Simulation summary

BLYP+D3 run on Cs2Mg2Br3I3 (P-6m2) finished: theoretical E_gap = 3.44 eV
rSCAN run on (11-20) AlBN2 surface (R3m), thickness t = 5.7 Å finished: theoretical E_gap = 3.12 eV
HSE06 hybrid DFT run on Ge4H, nanosheet, fluorine replacing the outermost hydrogen finished: theoretical E_gap = 0.70 eV
HSE06+D3(BJ)-ATM run on SnSiO4 (P-421m) finished: theoretical E_gap = 3.59 eV
DFT-LDA run on Zr4CN3 (C2/m) finished: theoretical E_gap = 0.00 eV
DFT (PBEsol) run on (11-20) alpha-germanium(II) telluride surface, thickness t = 16.9 Å finished: theoretical E_gap = 0.70 eV [measured: bulk GeTe (distorted rock salt, R3m): band gap = 0.6 eV]
DFT (PBEsol) run on SnGe2SiO8 (Pm) finished: theoretical E_gap = 1.73 eV
r2SCAN meta-GGA run on InAlO3 (R3m), (11-20) surface, 9.8 Å film finished: theoretical E_gap = 1.78 eV
r2SCAN+D3(BJ) run on MgSn2O3 (Cmc21), nanosheet, 2-layer stack finished: theoretical E_gap = 1.34 eV
DFT (PBE) run on 9R-zinc monosulfide finished: theoretical E_gap = 2.19 eV [measured: ZnS (phase not stated): band gap = 3.6 eV (300 K)]
r2SCAN meta-GGA run on CeSn3, (111)-oriented slab, approximately 8 Å thick finished: theoretical E_gap = 0.00 eV
DFT (PBE) run on (0001) Re2Cr surface (P-3m1), thickness t = 13.1 Å (remark: doubtful) finished: theoretical E_gap = 0.00 eV